DFT results

Q: What does GGA-PBEsol give for Ir3Fe2Ni2 in Cmcm?
A: The cell volume per atom is 12 A^3/atom.

Q: What does r²SCAN+rVV10 give for Ge₃SSe₅ in P31m?
A: The cell volume per atom is 22 A^3/atom.

Q: What does HSE give for Ruddlesden–Popper Cl₂Cs₂I₂Pb?
A: The cell volume per atom is 45 A^3/atom.

Q: What does r²SCAN give for Al₂CaGePd in Fmm2?
A: The cell volume per atom is 19 A^3/atom.

Q: What does PET-OMat-S (machine-learned potential) give for Ge₄Ta₂Ti₃Zr in Amm2?
A: The cell volume per atom is 17 A^3/atom.

Q: What does r²SCAN give for BiBrMnSe₂ in Pnma (remark: not the ground state)?
A: The cell volume per atom is 26 A^3/atom.

Task: estimate the r²SCAN result for CdHgZn8S2Te8 in Cm.
Answer: cell volume per atom 28 A^3/atom

Q: What does GGA-PBEsol give for AuCdKS₂ in P2/c?
A: The cell volume per atom is 25 A^3/atom.

Task: estimate the r²SCAN result for Sc2Cu5NiGe in Cm.
Answer: cell volume per atom 14 A^3/atom

Q: What does PET-OMat-S (machine-learned potential) give for Ag₄AlZn₅ in P4/mmm?
A: The cell volume per atom is 16 A^3/atom.

Task: estimate the r²SCAN result for As₂Li₉Sb in Immm.
Answer: cell volume per atom 15 A^3/atom

Q: What does r²SCAN give for S₂Sc₃Se₂ in C2/m?
A: The cell volume per atom is 21 A^3/atom.

Task: estimate the HISS+SOC result for GeSe₃Sn₂Te in Cm (remark: doubtful: it relaxed to a cell whose proportions differ from the given one's by over 8%).
Answer: cell volume per atom 28 A^3/atom

Q: What does HSE12s give for Ag₂BrCl in I4̄2d?
A: The cell volume per atom is 29 A^3/atom.

Q: What does GGA-PBEsol give for BTa in Fm3̄m?
A: The cell volume per atom is 12 A^3/atom.
As measured, BTa (Cmcm) has a volume of 11.21 Å³/atom (diffraction).

Task: estimate the r²SCAN result for Cs₂I₃K in P3̄m1.
Answer: cell volume per atom 54 A^3/atom

Task: estimate the PET-OMat-S (machine-learned potential) result for In₃NiPd in P3̄m1.
Answer: cell volume per atom 20 A^3/atom

Task: estimate the PET-MAD-S 1.6 (machine-learned potential) result for In₃La₂MgSr₂ in R3m.
Answer: cell volume per atom 32 A^3/atom

Task: estimate the GGA-PBEsol result for SrCdCr2O8 in I-4m2.
Answer: cell volume per atom 14 A^3/atom

Q: What does PET-OMAD-S (machine-learned potential) give for Au₈TaZr in Cmmm?
A: The cell volume per atom is 17 A^3/atom.

Q: What does r²SCAN give for CaPb₄Se₅ in I4/m?
A: The cell volume per atom is 29 A^3/atom.

Q: What does r²SCAN+rVV10 give for Nb2CuAl3 in P63/mmc?
A: The cell volume per atom is 15 A^3/atom.

Task: estimate the vdW-DF-cx result for ZnGaAlO4 in Imma.
Answer: cell volume per atom 10 A^3/atom

Task: estimate the r²SCAN result for CuPd₃Pt₂ in P4/mmm.
Answer: cell volume per atom 14 A^3/atom

Q: What does GGA-PBEsol give for Nb2Co5Ir in I4/mmm?
A: The cell volume per atom is 12 A^3/atom.

Q: What does PET-OMAD-S (machine-learned potential) give for As₂S₅Sc₈Se in Immm?
A: The cell volume per atom is 18 A^3/atom.

Q: What does GGA-PBEsol give for Cu₂HfPdSc₂Zn₃ in Amm2?
A: The cell volume per atom is 16 A^3/atom.

Q: What does GGA-PBEsol give for AuInScZn in F4̄3m?
A: The cell volume per atom is 18 A^3/atom.

Task: estimate the PET-OMat-S (machine-learned potential) result for Zr2TiPd2Ni2As4 in Pm.
Answer: cell volume per atom 17 A^3/atom

Task: estimate the PET-OMat-S (machine-learned potential) result for NiCu3 in P-6m2.
Answer: cell volume per atom 11 A^3/atom

Task: estimate the HSE result for half-Heusler AsCoTi in F4̄3m.
Answer: cell volume per atom 14 A^3/atom

Task: estimate the r²SCAN result for Cu₂GeS₃ in Fdd2.
Answer: cell volume per atom 18 A^3/atom